tetragonal MoB by PBEsol → atomic volume 10.2 Å^3/atom [experiment: volume = 10.23 Å³/atom (diffraction)]